DFT results

NbBrCl (P3m1) / HSE06+D3(BJ) (remark: doubtful: the cells may be in different spin or electronic states, so their differences needn't come from the stated change) / cell volume per atom: 19.8 Å3/atom
HgCd2ZnS3Se (Pm, No. 6) / vdW-DF3-opt2 (remark: doubtful: the gap is so narrow that the bands may be inverted) / hole eff. mass (directional harmonic avg.): 0.113 m₀
CdAlSbTe (R3m) / DFT-PBEsol / incompressibility: 47 GPa
ZrNbMoIr (F-43m) / DFT-PBEsol / lowest zone-centre optic mode frequency (negative when imaginary): 166.1 1/cm / electron-phonon coupling constant λ: 0.259 / electronic mean free path ℓ at 300 K: 17.07 nm
CaCu3B2 (P6/mmm) / DFT (LDA) / heat of formation: 0.10 eV atom⁻¹
Sr2Ba2As2O (I4/mmm, No. 139) / DFT-PBEsol / electron effective mass: 0.17 m₀
Ca2RuGaN (P4/mmm) / vdW-DF3-opt1 / heat of formation: -0.64 eV atom⁻¹
cubic antiperovskite AuCa3N, +1.2% [001] uniaxial strain / DFT-PBEsol (remark: without LO-TO splitting) / ω_max(Γ): 334 1/cm
CaBr3 (P-1, No. 2) / DFT-HSE06 / theoretical bandgap energy: 3.07 eV
Hg2Cu4SiGeS8 (Pm, No. 6) / SevenNet-l3i5 (machine-learned potential) / Hill-averaged shear modulus GH: 23.74 GPa / VRH Young's modulus: 63.65 GPa / Poisson's ratio (Voigt–Reuss–Hill average): 0.341 / polycrystalline P-wave velocity: 4.333 km s⁻¹ / polycrystalline transverse sound velocity: 2.131 km s⁻¹ / θD^el: 262.0 K
Co3Fe2Mn (P4/mmm, No. 123), biaxial ε∥ = +1.2%, (110) plane / DFT-PBEsol / net magnetization: 2.27 Bohr magnetons per atom
AlGa2BAs4 (P3m1, No. 156) / r²SCAN+SOC / heat of formation: -0.24 eV atom⁻¹
MoLaN3 (Pmc21, No. 26) / DFT-HSE06 / theoretical lowest direct bandgap: 2.308 eV
SrLi2GeS4 (I-42m, No. 121) / DFT-r2SCAN / cell volume per atom: 21.0 Å3/atom [measured: volume = 20.73 Å³/atom (293 K, diffraction)]
SnAu4Mg (F-43m, No. 216) / MACE-MPA-0 (machine-learned potential) (remark: without LO-TO splitting) / ω_max(Γ): 192 1/cm
InAl2N3 (P3m1), +2% uniaxial strain along [0001] / DFT-PBEsol / strain-induced change in total energy: 5.026 meV/atom / axial stress under uniaxial loading (tensile positive): 6.815 GPa
Au2Ga2S3Se (C2) / PET-OMAD-S (machine-learned potential) / cell volume per atom: 21.3 Å3/atom
Al3WHf2 (R-3m, No. 166), +3% [0001] uniaxial strain / HISS / lowest zone-centre optic mode frequency (negative when imaginary): 110.7 1/cm
MoWTaAg (Cmm2, No. 35) / SG4 / cell volume per atom: 16.3 Å3/atom
RbBrF2 (P63/mmc, No. 194) / DFT-PBEsol / heat of formation: -1.83 eV atom⁻¹
Sn3Ge2Si (Imm2, No. 44) / PET-MAD-S 1.6 (machine-learned potential) / cell volume per atom: 28.2 Å3/atom
SnSi4C (Imm2, No. 44), 12 GPa / DFT-PBEsol / lowest zone-centre optic mode frequency (negative when imaginary): 57.88 1/cm
Ni4Nb (I4/m, No. 87) / DFT-HSE06 / electronic DOS in a window of about ±0.2 eV centered on the Fermi energy: 0.588 states/eV per atom
Nb2Pb2O7 (Cmc21, No. 36) / SevenNet-0 (machine-learned potential) / lowest zone-centre optic mode frequency (negative when imaginary): 11.69 1/cm
GaAuBe2Se4 (I-42m, No. 121) / DFT-r2SCAN / theoretical lowest direct bandgap: 1.610 eV
L1₂-ordered AgPt3, +1% [110] uniaxial strain / optB88-vdW (remark: without LO-TO splitting) / ω_max(Γ): 194 1/cm
InCsBr2 (C2/c, No. 15) / DFT-HSE06 / theoretical bandgap energy: 3.01 eV
Pb5Se4Te (R-3m) / DFT-PBEsol / lowest zone-centre optic mode frequency (negative when imaginary): 32.19 1/cm
Cu3Zr2TiN6 (C2/m) / AM05 / electronic DOS in a window of about ±0.4 eV centered on the Fermi energy: 0.646 states/eV per atom
GaLaCO (R-3m, No. 166) / SevenNet-l3i5+D3(BJ) (machine-learned potential) / heat of formation: -1.25 eV atom⁻¹
WVNbSi6 (Fmm2, No. 42) / PBEsol+DMFT / largest long-lived d-shell local moment in the paramagnetic state: 0.182 μB / largest equal-time local magnetic moment of any d shell: 1.841 μB / mass enhancement m*/m: 1.125
AuCd-type IrMo, biaxial ε∥ = +2%, (001) plane / DFT-PBEsol / cell volume per atom: 14.9 Å3/atom [measured: unstrained IrMo (Pmma): volume = 14.64 Å³/atom (diffraction)]